Computed values

crystal & symmetry & case & method & remark & result & measured \\
\hline
CuGaSe2 & P4/mmm & - & DFT-PBE & doubtful: it includes the strain energy of another functional's geometry & energy relative to the I-42d structure 195.8 meV/atom & - \\
Au-Cu-Sn compound AuCu$_3$Sn$_4$ & P$\bar{3}$m1 & - & DFT-PBE & - & volume 20.4 Å³ per atom & - \\
In$_6$PAs$_4$Sb & R3 & - & DFT-PBE & - & formation energy -0.20 eV per atom & - \\
Na2NCl & P-6m2 & - & r2SCAN+D4 & doubtful: it includes the strain energy of another functional's geometry & formation energy -1.04 eV per atom & - \\
Fe$_3$SnC (iron tin carbide) & Pm$\bar{3}$m & - & DFT-PBE & doubtful & density of states within about 0.2 eV of the Fermi level 0.782 states/eV per atom & - \\
Cu$_2$CN$_2$ & I4/mmm & -2.25% (100) biaxial strain, out-of-plane dimension fixed & DFT-PBEsol & without LO-TO splitting & highest zone-center phonon 2023 cm⁻¹ & - \\
CdZnS$_2$ (cadmium zinc sulfide) & P3m1 & - & Stillinger-Weber (force field) & - & volume 22.2 Å³ per atom & - \\
PbSiC2 & P3m1 & - & DFT-PBEsol & - & volume 14.0 Å³ per atom & - \\
Al2PAs & R3m & at 1.5 GPa & DFT-PBE & without LO-TO splitting & highest zone-center phonon 418 cm⁻¹ & - \\
Cd$_2$FePO$_6$ & Cmc2$_1$ & - & DFT-r2SCAN & - & magnetic moment 0.00 μB per atom & - \\
Mo-Ir compound MoIr$_9$ & P$\bar{6}$m2 & - & GFN1-xTB (tight binding) & - & elastic constant C44 21.38 GPa; Poisson's ratio (Hill average) 0.370 & - \\
In$_3$GaTe$_2$Se$_2$ & C2 & uniaxial [001] strain of -2.4% & DFT-PBEsol & - & energy relative to the unstrained cell 2.956 meV/atom; uniaxial stress, positive in tension -1.394 GPa & - \\
Ta$_2$O$_5$ (tantalum oxide) & Pmmn & (100)-plane biaxial strain: -1% & PET-MAD-S 1.6 (machine-learned potential) & - & energy relative to the unstrained cell 3.415 meV/atom; mean in-plane stress, positive in tension -4.089 GPa & - \\
Mn8TlO13 & R-3 & - & DFT-r2SCAN & - & magnetic moment 1.41 μB per atom & - \\
As$_2$Se$_3$ & - & ultrathin sheet, in-plane uniaxial ε = +2.4%, ⊥ shortest lattice translation & DFT-PBEsol & - & electron affinity 4.63 eV & - \\
BSb & - & sheet & PBEsol+D3(BJ) & - & theoretical smallest direct gap 0.317 eV & - \\
h-BN & P6$_3$/mmc & at p = 1.5 GPa & rev-vdW-DF2 & - & electron effective mass 0.47 electron masses & - \\
Fe$_3$RhN (iron rhodium nitride) & Pm$\bar{3}$m & - & DFT-PBE & doubtful & bulk modulus 201 GPa & - \\
LiBiHf$_2$O$_6$ (lithium bismuth hafnium oxide) & P4/mmm & - & DFT (LDA) & doubtful: it includes the strain energy of another functional's geometry & formation energy -2.88 eV per atom & - \\
CoNiCuIn & F-43m & on the lattice of CoNiCuAl & DFT-PBEsol & doubtful & density of states within about 0.2 eV of the Fermi level 0.928 states/eV per atom & - \\
WIrCoAl & P4mm & - & DFT-PBEsol & without LO-TO splitting & highest zone-center phonon 358 cm⁻¹ & - \\
Ca2AuScO4 & P4/mmm & - & RPBE & - & volume 14.7 Å³ per atom & - \\
MgSnN$_2$ (magnesium tin nitride) & P3m1 & - & DFT (LDA) & - & volume 13.7 Å³ per atom & - \\
TlAgSe & P4/mmm & at 15 GPa & PW91 & - & volume 23.7 Å³ per atom & TlAgSe (Pnma) at ambient pressure: volume 25.11 Å³/atom (diffraction) \\
CoNi$_3$Si$_8$ (cobalt nickel silicide) & Cmmm & - & MACE-MPA-0 (machine-learned potential) & - & volume 13.3 Å³ per atom & - \\
V$_3$CN$_2$ & C2/m & - & DFT-r2SCAN & - & density 6.121 g/cm³; mean distance to the nearest neighbour 2.024 Å; lattice constant a 9.233 Å; lattice constant b 4.103 Å; lattice constant c 5.830 Å; β of the conventional cell 108.7 ° & - \\
Sr$_2$Cu$_3$O$_4$Br$_2$ & I4/mmm & - & PW91 & doubtful & formation energy -1.62 eV per atom & - \\
rutile TiO$_2$ & P4$_2$/mnm & - & DFT-PBE & - & volume 10.7 Å³ per atom & volume 10.41 Å³/atom (diffraction) \\
La$_2$V$_3$Ge$_4$Si & Ibam & - & DFT-PBE & - & largest spin moment on one atom 1.060 μB & - \\
In2AsSb & P-4m2 & - & DFT-r2SCAN & - & bulk modulus 50 GPa & - \\
SnGeSi$_8$ & R3m & - & PET-OMAD-S (machine-learned potential) & - & formation energy 0.06 eV per atom & - \\
Zr$_3$Mo$_3$Si$_2$ (zirconium molybdenum silicide) & R32 & - & DFT (LDA) & - & density of states within about 0.2 eV of the Fermi level 1.067 states/eV per atom & - \\